Crystal; Symmetry; System; Method; Remark; Result; observed
IrBO3; #167; -; DD-r2SCANH; -; calculated energy band gap 3.48 eV; -
HfZrTi2Se8; -; sheet, +1% uniaxial strain in its plane, at right angles to a shortest lattice vector, other dimensions held; PBEsol; -; "strain energy per atom 0.622 meV/atom; σ2D (uniaxial, tensile positive) 0.718 N/m"; -
C4H11NO2Se; #31; -; r2SCAN+D3(BJ); -; electron effective mass m* 1.00 mₑ; -
CuCoNiSn2; #156; -; SG4; -; calculated energy band gap 0.00 eV; -
Ir3Si2; #164; +2% biaxial strain in the (0001) plane, other dimensions held; vdW-DF3-opt1; -; "D(E) averaged from about 0.2 eV below to about 0.2 eV above EF 0.219 states/eV per atom; strain energy per atom 20.03 meV/atom; average in-plane normal stress (+ tensile, − compressive) 10.88 GPa"; -
Co7Ni; #225; -; BEEF-vdW; -; E_f 0.01 eV per atom; -
Au5Ni4; C2/m; spins ferromagnetic; BEEF-vdW; doubtful; spin polarisation of the electronic states near the Fermi level -33.83 %; -
Cs2CaClI3; #71; -; mBJ; doubtful; harmonic average of the effective mass of holes over crystal directions 2.304 mₑ; -
LiAuCl2; #166; -; r2SCAN+D3(BJ); doubtful: it includes the strain energy of another functional's geometry; E_f -1.18 eV per atom; -
TiSn3Se8; -; nanosheet, -0.75% uniaxial strain in its plane, at right angles to a shortest lattice vector; r2SCAN; -; calculated Eg (direct) 0.800 eV; -
rutile vanadium dioxide; #136; +4.5% shear strain between [001] and [100]; PBEsol; -; net magnetic moment μ 0.33 μB/atom; -
HfS2Br2; #12; -; PET-OMAD-S+D3(BJ) (machine-learned potential); without LO-TO splitting; top zone-centre optical mode 541 cm⁻¹; -
NiMn2TiO6; #146; -; PBEsol; -; mean atomic volume 9.6 A^3/atom; -
Ga2B2NP3; #156; -; HSE06; -; calculated energy band gap 0.00 eV; -
B2 CoGa; Pm-3m; +1.5% biaxial strain in the (111) plane; PBEsol; -; mean atomic volume 11.7 A^3/atom; unstrained CoGa (Pm-3m): volume = 11.98 Å³/atom (diffraction)
Co3N; P6322; -1.5% biaxial strain in the (11-20) plane, other dimensions held; r2SCAN; -; net magnetic moment μ 0.89 μB/atom; -